Simulation summary

Sb4S3SeTe2, isolated sheet, -1.2% uniaxial strain in its plane, at right angles to a shortest lattice vector / HSE06@PBE / computed bandgap 1.2 eV
ScGe2SbTe5 in P3m1, no. 156, +1% uniaxial strain along [11-20], other dimensions held / PBE0 / computed bandgap 1.2 eV
NbSe2 in P63/mmc, at 2 GPa / r2SCAN+rVV10 / computed bandgap 0.0 eV; vs experiment: NbSe2 (2H, P63/mmc) at ambient pressure: band gap 0 eV (a metal, no gap)
K2AuInI6 in P4/mmm, no. 123, at 4 GPa / PBE+D3(BJ) / computed bandgap 0.0 eV
K4ZnAsP in R3m, no. 160, +3% uniaxial strain along [11-20] / PBE0@PBE / computed bandgap 2.1 eV
Sn3PbSe4 in Pm-3m / B3PW91 / computed bandgap 0.0 eV
BAs in P63/mmc / MS2 / computed bandgap 0.0 eV; vs experiment: BAs (zincblende, F-43m): band gap 1.82 eV
PbSnO2 in Cmc21, no. 36, at 3 GPa / HSE06 / computed bandgap 2.1 eV
EuSnO2Cl2 in P4mm, no. 99 / PBE / computed bandgap 0.0 eV
Ruddlesden-Popper Ba2PbO4, at 15 GPa / HSE06@PBE / computed bandgap 2.8 eV; vs experiment: Ba2PbO4 (tetragonal, I4/mmm) at ambient pressure: band gap 1.7 eV (powder)
MgZnO2 in P3m1 / PBE0@PBE / computed bandgap 4.2 eV; vs experiment: Mg0.5Zn0.5O (alloy): band gap 4.5 eV (film, metastable solid solution)
TaNbV2O10 in Pm, no. 6, +2% uniaxial strain along [010] / HSE03 / computed bandgap 2.5 eV